Computed values

GeSi8C3 (Cm, #8), +2% strain applied along the [001] axis
functional: DFT-PBE
electronic density of states near the Fermi level (within about 0.4 eV): 0.142 states/eV per atom

Li5TaO5 (C2/m, #12), +1.6% strain applied along the [100] axis
functional: DFT-PBE
remark: doubtful
electron effective mass: 0.98 m₀

MnRhSb6 (C2/m, #12), cell parameters taken from MnCoSb6
functional: DFT-PBEsol
electronic density of states near the Fermi level (within about 0.4 eV): 0.469 states/eV per atom
spin polarization around the Fermi energy: -71.81 %
largest on-site spin moment: 1.911 μB

rock-salt SnTe (Fm-3m), -3% biaxial strain in the (001) plane
functional: DFT-PBEsol
average volume per atom: 29.2 A^3/atom
observed: unstrained SnTe (Fm-3m): volume = 31.11 Å³/atom (diffraction)

InAlN2 (R3m, #160)
functional: PET-OMat-S (machine-learned potential)
average volume per atom: 13.3 A^3/atom

W2Rh3Co3 (Amm2, #38)
functional: TPSS
average volume per atom: 12.8 A^3/atom

L10 NiCu (P4/mmm, #123), +4.5% (100) biaxial strain
functional: DFT (LDA)
lowest Γ-point phonon frequency excluding acoustic modes (imaginary reported as negative): 167.9 1/cm

GeTeO4 (Cmmm), at 5 GPa
functional: DFT-PBE
hole eff. mass (directional harmonic avg.): 0.555 m₀